DFT results

As measured, unstrained ZnS (16-layer polytype, P63mc) has a volume of 19.78 Å³/atom (diffraction).
Task: estimate the HSE06 hybrid DFT result for hexagonal zinc sulfide (space group #186) (+0.5% uniaxial strain along [1-100]).
Answer: volume 20.0 Å³ per atom

Q: What does SOGGA give for cubic ZnAu2Zr (space group #225)?
A: The volume is 17.2 Å³ per atom.